Simulation summary

Formula, Symmetry, Case, measured, Theory, Remark, Result
Ir3GaC, Pm-3m, -, -, SOGGA, -, Poisson's ratio (Voigt–Reuss–Hill average) 0.417; v_L (polycrystal) 4.688 km s⁻¹; v_t (polycrystal) 1.764 km s⁻¹; elastic-constant Debye temperature T_D 252.2 K
SrGeH6, "Fm-3m, cubic", -, -, rev-vdW-DF2, without LO-TO splitting, highest-frequency Γ mode without LO–TO splitting 1850 cm-1
HfZr2S5Te, "P1, triclinic", +2% biaxial strain in the (001) plane, -, r2SCAN+D3(BJ), doubtful, conduction-band effective mass 0.76 m_e
Y2C3N6, R-3c, +2.4% biaxial strain in the (0001) plane, -, hybrid DFT (HSE06), -, volume per atom 16.8 A^3/atom
LiLa2FeO6, "R-3, rhombohedral", -, -, hybrid DFT (HSE06), not the ground state, conduction-band effective mass 1.59 m_e
Y2MnCu4As3, P-4m2, -, -, SevenNet-l3i5 (machine-learned potential), -, bulk modulus B_0 96 GPa
Y3ScPt4Ag4, "Cm, monoclinic", +1.2% uniaxial strain along [100], -, DFT (r2SCAN), -, volume per atom 19.9 A^3/atom
wurtzite ZnSe, P63mc, -0.75% uniaxial strain along [1-100], -, Stillinger-Weber (force field), -, strain energy E_s 0.297 meV per atom; uniaxial tensile stress (negative in compression) -0.471 GPa
TaMnPd6, "P4/mmm, tetragonal", at 15 GPa, -, DFT (PBEsol), -, volume per atom 13.8 A^3/atom
Zr8V, "I4/mmm, tetragonal", +1.5% biaxial strain in the (001) plane, -, DFT (PBEsol), -, volume per atom 21.2 A^3/atom
CaFe2Si2, "I4/mmm, tetragonal", "-3% uniaxial strain along [001], other dimensions held", -, DFT (r2SCAN), -, DOS within ~0.2 eV of E_F 0.420 states/eV per atom; DOS spin polarization near E_F 46.17 %; maximum site-projected spin moment 2.198 Bohr magnetons
BaCoNi3O8, "R-3m, rhombohedral", -, -, DFT (r2SCAN), -, volume per atom 13.1 A^3/atom
Heusler Co2MnGa, Fm-3m, "-2.4% uniaxial strain along [110], other dimensions held", "unstrained Co2MnGa (Fm-3m): band gap 0 eV (a metal, no gap)", PBEsol+DMFT, -, calculated bandgap energy 0.00 eV
GeGa2Te4, "R-3m, rhombohedral", -, -, r2SCAN+rVV10, -, ΔE_f -0.17 eV/atom
perovskite ScVO3, -, +1% uniaxial strain along [010], -, CHGNet 0.3.0 (machine-learned potential), -, volume per atom 10.8 A^3/atom
ordered Cd0.375Hg0.25Zn0.375S, "P3m1, trigonal", -0.5% uniaxial strain along [0001], -, DFT (r2SCAN), -, m_h* (harmonic average over directions) 0.390 m_e; strain energy E_s 0.185 meV per atom; uniaxial tensile stress (negative in compression) -0.438 GPa